DFT results

r2SCAN+U predicts that MgCr2O4 (magnesium chromite) in Fd-3m has a spin polarisation of a current along its best direction of 0.0 %, a largest altermagnetic splitting of 0.00 eV, a mean altermagnetic splitting of 0.000 eV and a lead of the best altermagnetic order over the best other of -1.7 meV per magnetic atom. DFT (r2SCAN) predicts that Li3Ta4S8 in P-3m1 has a net magnetic moment of 0.00 μB/atom. HSEsol predicts that GaTaO4 in Pca21 has a calculated least direct gap of 4.61 eV, a calculated band gap with spin-orbit coupling of 4.36 eV, a density of 9.07 g/cm³ and an energy above competing phases of 86 meV/atom. Experiment gives GaTaO4 (P2/c) a band gap of 4.61 eV (powder, diffuse reflectance). r2SCAN+D4 predicts that Hg4SeF2 in Fmm2 has a volume of 21.8 Å³/atom. DFT (PBE) gives GdMgPd2 in Fm-3m a bulk modulus of 85 GPa. r2SCAN+rVV10 predicts that PbSn3Te4 in Pm-3m has a density of 6.88 g/cm³, an energy above competing phases of 5 meV/atom and a cohesive energy of 3.27 eV/atom. r2SCAN+U+rVV10 predicts that VI2 in Fd-3m has a formation energy of -0.77 eV/atom. When VI2 (CdI2 type, P-3m1) is measured, the formation enthalpy is -0.871 eV/atom. hybrid DFT (HSE06) predicts that LaScSe3 in Pnma has a calculated band gap of 2.24 eV. r2SCAN+U gives Na2Cr2TiO6 in Cm a density of 3.93 g/cm³ and an energy above competing phases of 17 meV/atom. G0W0 from r2SCAN (with r2SCAN's spin-orbit coupling added) predicts that Cs2BiF5 in I4mm has a calculated least direct gap by G0W0 with spin-orbit coupling of 8.02 eV and a calculated excess of the least direct gap over the band gap by G0W0 with spin-orbit coupling of 0.11 eV. DFT (r2SCAN) predicts that NaSrGa2Sn2 in P63/mmc (treated as non-magnetic) has a formation energy of -0.40 eV/atom. r2SCAN+rVV10 predicts that YPtCl7 in R3 has a calculated band gap of a free layer of 1.81 eV. DFT (r2SCAN) predicts that wurtzite zinc monosulfide in P63mc has a density of 4.13 g/cm³, an energy above competing phases of -597 meV/atom and a cohesive energy of 3.19 eV/atom. Experiment gives it a density of 4.09 g/cm³ (wurtzite 2H, X-ray density). Experiment gives ZnS (zinc blende, F-43m) a cohesive energy of 609 kJ/mol. DFT (r2SCAN) predicts that K2Sr3O4 in P-3m1 has a volume of 21.8 Å³/atom. DFT (r2SCAN) predicts that Sr5PtCdTl in Fmmm has a formation energy of -0.49 eV/atom. DFT (PBEsol) gives Sc3Pt2 in R-3 (compare: structure) a volume in PBEsol of 19.63 Å³ per atom and a formation energy in PBEsol of -1.016 eV per atom. hybrid DFT (HSE06) predicts that CsErCdTe3 in Cmcm (remark: 4f levels left out) has a calculated band gap of 2.27 eV. DFT (r2SCAN) gives Li2MnBi2 in Ibam a largest atomic moment of 3.93 μB, a magnetisation of 0.00 T, a size of the spin polarisation at Fermi level of 0.0 % and a lead of parallel spins over the best other order of -8 meV per magnetic atom. HSEsol predicts that BeGaBS4 in I-4 has a calculated least direct gap of 3.21 eV and a density of 3.24 g/cm³. DFT (r2SCAN) predicts that KGd5S6 in P-3m1 has a bulk modulus of 71 GPa. DFT (r2SCAN) predicts that Chevrel-phase GdMo6S8 has a calculated band gap of 0.00 eV. Experimentally, it has a band gap of 0 eV (Chevrel phase, a metal, no gap). DFT (r2SCAN) predicts that Li2RaEuH6 in P4/mmm has a formation energy of -0.56 eV/atom. r2SCAN+D4 predicts that PtSeI in P21/m has a density of 7.68 g/cm³. r2SCAN+rVV10 gives BaBeGe2Te6 in P1 a formation energy of -0.53 eV/atom.